At the PBE level, tetragonal Sc2AlN3 (space group I4/mmm) shows an atomic volume of 10.7 A^3/atom.
At the PBE level, hexagonal Fe3Pd (space group P-6m2) shows an atomic volume of 13.0 A^3/atom. When Fe3Pd (Pm-3m) is measured, the volume is 13.91 Å³/atom (diffraction).
At the PBE+D3(BJ) level, hexagonal ScNbAs2Cl2 (space group P-6m2) shows an atomic volume of 19.9 A^3/atom.
At the MACE-MPA-0 (machine-learned potential) level, tetragonal ZrGeO4 (zirconium orthogermanate) (space group P-4m2) shows an atomic volume of 11.0 A^3/atom. Experiment gives ZrGeO4 (I41/a) a volume of 10.41 Å³/atom (diffraction).
At the PBE level, monoclinic Al4P2AsSb (space group Cm) shows an atomic volume of 23.6 A^3/atom.
According to PET-OMAD-S (machine-learned potential), monoclinic SiSn (space group Cm) ((100) plane strained biaxially by -2%) has an atomic volume of 26.0 A^3/atom.
At the PBE+D3 level, monoclinic InGaO3 (space group Cm) (uniaxial strain ∥ [010]: +3%) shows an atomic volume of 12.6 A^3/atom. Experimentally, unstrained InGaO3 (P63/mmc) has a volume of 11.42 Å³/atom (diffraction).
At the r2SCAN level, B2 CuZr ((111) plane strained biaxially by +3%) shows an atomic volume of 17.8 A^3/atom.